Simulation summary

hybrid DFT (HSE06) gives tetragonal RbLiZnO2 (No. 119) a calculated E_g (direct) of 4.010 eV.

hybrid DFT (HSE06) predicts that Pb4SnS3Te2 (Imm2) has a formation energy of -0.43 eV atom⁻¹.

DFT (r2SCAN) gives cubic ZrRuFeGe (No. 216) a volume of 14.4 Å³ per atom.

MS2 gives hexagonal HfO (No. 189) a density of states within about 0.2 eV of the Fermi energy of 0.025 states/eV per atom.

DFT (PBEsol) gives orthorhombic Rb5H4Cl (No. 71) an arithmetic mean of the Voigt and Reuss shear moduli of 8.66 GPa, an aggregate Young's modulus Y (VRH) of 21.27 GPa, a ν_H of 0.228, a polycrystalline P-wave velocity of 3.003 km s⁻¹ and a shear sound speed (polycrystalline) of 1.783 km s⁻¹.

DFT (PBEsol) predicts that cubic Ba2AuP (No. 225) ((111) biaxial strain, ε = +0.75%) has a volume of 29.2 Å³ per atom.

hybrid DFT (HSE06) predicts that K2AgSb (Cmcm) has a formation energy of -0.47 eV atom⁻¹.

hybrid DFT (HSE06) gives tetragonal Ba2ScO3F (No. 129) (remark: without LO-TO splitting) a maximum zone-center phonon frequency (no LO-TO splitting) of 604 cm^-1.

DFT (r2SCAN) gives orthorhombic ScV3N4 (No. 65) a volume of 9.2 Å³ per atom.

DD-r²SCANH predicts that tetragonal ordered Cs0.5Li0.5I (No. 129) has a calculated bandgap energy of 5.89 eV.

BEEF-vdW gives tetragonal Sr2CaInN3 (No. 123) a lowest zone-centre optic mode frequency (negative when imaginary) of 78.89 cm^-1.

DFT (PBEsol) predicts that monoclinic AlAsO4 (No. 13) has a bulk elastic modulus of 230 GPa. In the lab, AlAsO4 (low-quartz type, P3121) shows a bulk modulus of 36 GPa (single crystal, single-crystal X-ray diffraction in diamond-anvil cell).

GW (G0W0 from HSE06) gives rhombohedral ordered Cd0.75Hg0.25Te (No. 160) a calculated E_g (direct) of 1.055 eV. Experiment gives Cd0.75Hg0.25Te (alloy, F-43m) an optical gap of 1.03 eV (film, electrodeposited, annealed at 300 C, optical absorption).

DFT (PBEsol) gives SnVAsO6 (P312) (remark: not the ground state) a volume of 10.6 Å³ per atom.

hybrid DFT (HSE06) gives cubic TiFeNiAl (No. 216) ((001) biaxial strain, ε = +4.5%) (remark: doubtful) a net spin moment of 0.25 μ_B/atom.

mBEEF gives La4Ti3O12 (R-3) (+2.4% biaxial strain in the (11-20) plane) a calculated bandgap energy of 3.42 eV. When unstrained La4Ti3O12 (R-3) is measured, the band gap is 3.9 eV (powder, diffuse reflectance).

SevenNet-0 (machine-learned potential) gives Rh2NiIn4 (I4/mmm) a formation energy of -0.31 eV atom⁻¹.

r²SCAN+rVV10 gives trigonal SnPb5Se6 (No. 162) a volume of 29.0 Å³ per atom.

hybrid DFT (HSE06) predicts that trigonal ordered Cs1.5Rb0.5NaAs (No. 156) has a lowest zone-centre optic mode frequency (negative when imaginary) of 24.18 cm^-1.

r²SCAN+D3(BJ) predicts that trigonal PtSeTe (No. 164) (ε_[1-100] = -1.5%, uniaxial) has a volume of 22.4 Å³ per atom.

PET-OMAD-S (machine-learned potential) gives tetragonal ordered Mo0.375W0.625 (No. 119) a bulk elastic modulus of 283 GPa.

HISS predicts that monoclinic ordered PbCdS1.5Te0.5 (No. 6) has a volume of 30.1 Å³ per atom.

DFT (r2SCAN) predicts that rhombohedral Li7TaO6 (No. 146) ((0001) biaxial strain, ε = -2.4%) has a unit cell dimension a of 5.384 Å, a cell length c of 14.82 Å, a crystallographic density D_x of 4.359 g/cc, an average nearest-neighbor distance of 1.880 Å, a shortest Ta nearest-neighbour distance of 1.983 Å and a longest Ta–neighbour distance in the first coordination sphere of 2.018 Å.

G0W0+BSE predicts that cubic Sr2InTaO6 (No. 225) has a binding energy E_bind of the lowest momentum-direct exciton of 1.218 eV, a lowest optically allowed excitonic transition energy of 5.417 eV and a BSE refractive index at 589 nm of 2.052.

DFT (PBEsol) gives monoclinic ordered FeAl1.5Ga0.5 (No. 5) a lowest zone-centre optic mode frequency (negative when imaginary) of 112.6 cm^-1.

MACE-MPA-0+D3(BJ) (machine-learned potential) gives trigonal AlPSiSe (No. 156) an arithmetic mean of the Voigt and Reuss shear moduli of 27.80 GPa, an aggregate Young's modulus Y (VRH) of 69.97 GPa, an elastic stiffness constant C11 of 124.2 GPa, an elastic stiffness constant C12 of 38.04 GPa, an elastic stiffness constant C13 of 18.55 GPa and an elastic stiffness constant C33 of 64.67 GPa.

DFT (r2SCAN) gives trigonal ordered Mg0.25Cd0.25Zn0.5S (No. 156) a crystallographic density D_x of 3.776 g/cc, an average nearest-neighbor distance of 2.376 Å, a unit cell dimension a of 3.937 Å, a cell length c of 12.96 Å and a mean distance d_avg of the 4 nearest atoms from the S site of 2.420 Å.

DFT (r2SCAN) gives trigonal ordered FrZn0.5Cd0.5I3 (No. 164) a lowest zone-centre optic mode frequency (negative when imaginary) of 21.61 cm^-1, a mean high-frequency relative permittivity of 3.811, a n_avg (long-wavelength limit, mean over directions) of 1.952 and a linear birefringence (e-ray index minus o-ray index) of 0.070.

hybrid DFT (HSE06) predicts that HfTiGe2O8 (Cm) has a unit cell dimension a of 10.46 Å, a unit-cell parameter b of 3.765 Å, a cell length c of 7.510 Å, a crystallographic density D_x of 6.003 g/cc, an average nearest-neighbor distance of 1.891 Å and a β angle of the conventional unit cell of 110.9 degrees.

PET-OMAD-S (machine-learned potential) gives Mg3CdAs8 (C222) an arithmetic mean of the Voigt and Reuss shear moduli of 14.71 GPa, an aggregate Young's modulus Y (VRH) of 39.05 GPa, a max. Γ phonon freq. (computed cell) of 292.9 cm^-1, an excess enthalpy over a mechanical mixture of I4122 CdAs2 and I4122 MgAs2 of 1.259 meV/atom, a ν_H of 0.327 and a polycrystalline P-wave velocity of 3.553 km s⁻¹.

DFT (r2SCAN) predicts that orthorhombic SrZnNiSi2N (No. 22) has a volume of 15.5 Å³ per atom.

DFT (PBEsol) predicts that orthorhombic GeCu2O4 (No. 70) ((110) biaxial strain, ε = -1%) (remark: doubtful: it relaxed to a cell whose proportions differ from the given one's by over 8%) has a lowest zone-centre optic mode frequency (negative when imaginary) of 95.94 cm^-1.